{"formula": "CoMnK2F6", "sg": "P4/mmm, tetragonal", "case": "under uniaxial strain of +2.4% in the [100] direction", "xc": "DFT-HSE06", "remark": "not the ground state", "largest atomic spin magnetic moment [μB]": 4.173}
{"formula": "CrPS4", "case": "sheet", "xc": "rSCAN", "largest atomic spin magnetic moment [μB]": 2.941}
{"formula": "V2AsPO8", "sg": "I-4, tetragonal", "xc": "DFT-PBEsol", "largest atomic spin magnetic moment [μB]": 1.726}
{"formula": "Fe3CrO6", "sg": "R3, rhombohedral", "xc": "PBE+U", "largest atomic spin magnetic moment [μB]": 4.260}
{"formula": "Mn2AuAgF6", "sg": "P-1, triclinic", "xc": "PBE+U", "largest atomic spin magnetic moment [μB]": 4.670}
{"formula": "NdO", "sg": "Fm-3m", "xc": "rSCAN", "largest atomic spin magnetic moment [μB]": 3.015}
{"formula": "Cr3V3B8", "sg": "Pmm2, orthorhombic", "xc": "DFT-PBE", "largest atomic spin magnetic moment [μB]": 0.000}
{"formula": "MnSe", "sg": "I-4m2, tetragonal", "case": "keeping the MnS lattice", "xc": "DFT-PBE", "largest atomic spin magnetic moment [μB]": 3.714}
{"formula": "BiFeCaSrO6", "sg": "F-43m, cubic", "case": "keeping the BaCaFeBiO6 lattice", "xc": "vdW-DF-cx", "largest atomic spin magnetic moment [μB]": 2.465}
{"formula": "InSbNi2O6", "sg": "R3", "xc": "mBJ", "largest atomic spin magnetic moment [μB]": 1.763, "experiment": "ordered moment = 1.89 μB (for Ni, at 1.7 K, by neutron diffraction, on a powder)"}
{"formula": "cubic perovskite RuSrO3", "xc": "DFT-HSE06", "remark": "not the ground state", "largest atomic spin magnetic moment [μB]": 1.379, "experiment": "RuSrO3 (Pnma): ordered moment = 1.4 μB (for Ru, neutron powder diffraction)"}
{"formula": "Cr3Co2Ba5O14", "sg": "P1, triclinic", "xc": "PBE+U", "largest atomic spin magnetic moment [μB]": 2.650}
{"formula": "AlTiGd2O6", "sg": "P4/mmm, tetragonal", "xc": "DFT-PBEsol", "largest atomic spin magnetic moment [μB]": 6.556}
{"formula": "Sr4TiV2O10", "sg": "I4/mmm", "xc": "DFT-r2SCAN", "largest atomic spin magnetic moment [μB]": 0.980}
{"formula": "Ni3Co3Ru2", "sg": "P-4m2, tetragonal", "xc": "DFT-PBEsol", "remark": "doubtful", "largest atomic spin magnetic moment [μB]": 1.168}
{"formula": "cubic perovskite VCaO3", "case": "at 9 GPa", "xc": "DFT-PBE", "remark": "doubtful", "largest atomic spin magnetic moment [μB]": 0.299}
{"formula": "CuV3Ta2", "sg": "P63/mmc, hexagonal", "xc": "DFT-PBE", "largest atomic spin magnetic moment [μB]": 0.000}
{"formula": "VTi2HfO8", "sg": "Cm, monoclinic", "case": "(001) in-plane biaxial strain of +3%, no out-of-plane cell relaxation", "xc": "DFT-PBE", "largest atomic spin magnetic moment [μB]": 0.970, "mean biaxial stress (tension positive) [GPa]": 9.285}
{"formula": "BaSrTiRuO6", "sg": "P4mm", "case": "-2.25% biaxial strain in the (110) plane", "xc": "DFT (LDA)", "remark": "doubtful", "largest atomic spin magnetic moment [μB]": 0.001}
{"formula": "K2LiOs2O6", "sg": "R-3", "xc": "AM05", "largest atomic spin magnetic moment [μB]": 0.331}
{"formula": "NiSb2F12", "sg": "P-1, triclinic", "xc": "mBJ", "largest atomic spin magnetic moment [μB]": 1.886}
{"formula": "FePb2TeO6", "sg": "Fm-3m, cubic", "xc": "DFT-PBEsol", "largest atomic spin magnetic moment [μB]": 3.661}
{"formula": "Mn2Ca2N", "sg": "P4/mmm, tetragonal", "case": "under biaxial strain of +1% in the (001) plane", "xc": "DFT-PBE", "remark": "doubtful: differences from other cells or methods may come from unequal k-meshes, smearings or other settings", "largest atomic spin magnetic moment [μB]": 3.248}
{"formula": "Mn2SrO5", "sg": "C2, monoclinic", "xc": "PBE+U", "largest atomic spin magnetic moment [μB]": 3.310}
{"formula": "V9Ag2O19", "sg": "C2/m, monoclinic", "xc": "DFT-r2SCAN", "largest atomic spin magnetic moment [μB]": 1.390}
{"formula": "Li6MnO4", "sg": "P63mc", "xc": "DFT-PBEsol", "largest atomic spin magnetic moment [μB]": 3.462}
{"formula": "VCl3", "sg": "R-3, rhombohedral", "case": "(0001) in-plane biaxial strain of +1.5%, no out-of-plane cell relaxation", "xc": "DFT (LDA)", "remark": "not the ground state", "largest atomic spin magnetic moment [μB]": 1.725}
{"formula": "MnNa6As4", "sg": "P63mc, hexagonal", "xc": "DFT-PBE", "largest atomic spin magnetic moment [μB]": 2.110}
{"formula": "CuCrF4", "sg": "I41md", "xc": "DFT-r2SCAN", "largest atomic spin magnetic moment [μB]": 3.190}
{"formula": "Fe2BiAlO6", "sg": "R3, rhombohedral", "case": "keeping the TiBiFe2O6 lattice", "xc": "DFT-r2SCAN", "largest atomic spin magnetic moment [μB]": 3.976}
{"formula": "NiNaKF4", "sg": "Fmm2, orthorhombic", "case": "under biaxial strain of -1% in the (001) plane", "xc": "DFT-r2SCAN", "largest atomic spin magnetic moment [μB]": 1.698, "strain energy per atom [meV/atom]": 1.534, "mean biaxial stress (tension positive) [GPa]": -1.450}
{"formula": "Cr2S3", "sg": "R-3, rhombohedral", "xc": "DFT-PBE", "largest atomic spin magnetic moment [μB]": 2.288, "experiment": "ordered moment = 1.36 μB (β, for Cr, 4.2 K, Cr II site)"}